formula & space group & system & theory & remark & result & expt. \\
\hline
HfV2O4 & Imma & - & HSE06 & - & ρ 7.854 g/cm3; average nearest-neighbor distance 2.088 Å; unit cell dimension a 6.603 Å; b 6.607 Å; c 6.675 Å; average Hf-site bond length (4 nearest neighbors) 2.077 Å & - \\
B2PAs & P-4m2 & pressurized to 4 GPa & GFN1-xTB (tight binding) & - & volume per atom 12.2 Å³/atom & - \\
BeCu2SiTe4 & I-4 & - & HLE17 & - & computed minimum direct band gap 1.206 eV & - \\
Au2CoSnS4 & I-42m & - & HSE06 & - & electronic density of states near the Fermi level (within about 0.2 eV) 0.378 states/eV per atom & - \\
SrCaIr4Ge4 & Cmmm & +1.5% biaxial strain parallel to (001) & r2SCAN & - & lowest optical phonon frequency at Γ (imaginary shown as negative) 75.31 1/cm & - \\
Ag2O3 & Fdd2 & +3% uniaxial strain along [001] & HSE06 & - & unit cell dimension a 10.37 Å; b 12.63 Å; c 3.933 Å; ρ 6.802 g/cm3; average nearest-neighbor distance 1.959 Å; minimum first-shell coordination distance d_min of Ag 1.937 Å & Ag2O3 (Fdd2): a = 10.49, b = 12.869, c = 3.664 Å (diffraction, on the paper's own axes); unstrained Ag2O3 (Fdd2): density 7.084 g/cm³ \\
Ag2GaBTe4 & I-4 & - & r2SCAN & - & formation energy -0.10 eV atom⁻¹ & - \\
SiC & Imm2 & +0.75% biaxial strain parallel to (010) & r2SCAN & - & computed band gap E_g 0.85 eV & unstrained SiC (4H polytype, P63mc): band gap 3.26 eV \\
rock-salt ZnO & - & uniaxial [001] strain of -0.75% & DD-RSH-CAM & - & computed minimum direct band gap 4.614 eV & unstrained ZnO (P63mc): band gap 3.4 eV (298 K) \\
InAlTe3 & C2/m & - & RS-DDH & - & computed band gap E_g 0.77 eV & - \\
TiIrGe & P-6m2 & - & r2SCAN+SOC & - & volume per atom 15.0 Å³/atom & - \\
Ba2PdSe & R-3m & - & r2SCANh & - & computed minimum direct band gap 1.457 eV & - \\
Ba2AlO3Cl & P4/nmm & - & MACE-MPA-0 (machine-learned potential) & - & B_0 54 GPa & - \\
NbIrTiAl & F-43m & - & HSE06 & not the ground state; without LO-TO splitting & top zone-centre optical mode 318 1/cm & - \\
Ta3P5 & Cmcm & +3% biaxial strain parallel to (010) & PBEsol & doubtful: it relaxed to a cell whose proportions differ from the given one's by over 8% & volume per atom 17.7 Å³/atom & - \\
Sr2Al3Sn & R-3m & - & PBEsol+D3(BJ)+SOC & - & electronic density of states near the Fermi level (within about 0.2 eV) 0.450 states/eV per atom & - \\
Mg2NiAu & Fm-3m & - & PBEsol & - & volume per atom 15.4 Å³/atom & - \\
CuScSe2 & I-42d & - & LDA & - & harmonic mean of the directional hole effective masses 1.288 mₑ & - \\
L12 FePt3 & Pm-3m & +1.6% biaxial strain in the (001) plane, other dimensions held & MVS & not the ground state & electronic density of states near the Fermi level (within about 0.2 eV) 0.596 states/eV per atom; mean Fermi velocity ⟨v_F⟩ 4.489 10⁵ m/s; spin polarisation near the Fermi level -53.95 %; largest local magnetic moment (spin contribution) 3.547 μB & unstrained FePt3 (Pm-3m): ordered moment 3.3 μB (for Fe) \\
ordered Mg0.2Cd0.8Te & I-4 & - & PBEsol & - & computed band gap E_g 0.99 eV & - \\
BaMgTe2 & Cm & - & SevenNet-l3i5 (machine-learned potential) & - & volume per atom 34.8 Å³/atom & - \\
Sc2In2BN5 & R3m & - & PBEsol & without LO-TO splitting & top zone-centre optical mode 692 1/cm & - \\
Ga2Al2N3P & P3m1 & +0.8% biaxial strain parallel to (0001) & vdW-DF2 & - & electronic density of states near the Fermi level (within about 0.2 eV) 0.051 states/eV per atom; strain-induced change in total energy 1.454 meV/atom; mean in-plane stress σ_∥ (positive = tensile) 2.157 GPa & - \\
Sr2Ga2Al2Te5S3 & P1 & - & r2SCAN & - & mean nearest-neighbour (NN) distance of sulfur for a coordination number of 2 2.302 Å & - \\